crystal & space group & measured & functional & cell volume per atom [Å³/atom] \\
\hline
Ir3Y2Dy2 & #199 & - & r²SCAN & 22.3 \\
BYF & #12 & - & r²SCAN0 & 13.8 \\
GaTmO3 & #62 & - & HSEsol & 10.4 \\
PdCa2O4 & #139 & - & r²SCAN & 12.7 \\
Fe3CaSi4O12 & #4 & - & r²SCAN+U & 11.2 \\
ordered SnTe0.875Se0.125 & #160 & - & r²SCAN+rVV10 & 31.5 \\
Sc2MnO4 & #227 & - & r²SCAN & 12.3 \\
Be2Pt & #70 & - & r²SCAN & 10.4 \\
BaSn2 & P-3m1 & volume = 34.65 Å³/atom (293 K, diffraction) & rev-vdW-DF2 & 35.4 \\
Ba6Ga2O10 & #87 & - & r²SCAN & 17.9 \\
cerussite (PbCO3) & Pnma & volume = 13.50 Å³/atom (diffraction) & HSE06+D3 & 13.4 \\
tantalum monosulfide & #187 & - & r²SCAN & 15.3 \\
La2LiTe3 & #71 & - & r²SCAN+rVV10 & 32.4 \\
Ta4GeC2 & #63 & - & r²SCAN & 13.7 \\
CdNa2TeS & #156 & - & r²SCAN & 26.4 \\
Ni2PdSi & P4/mmm & - & r²SCAN & 11.7 \\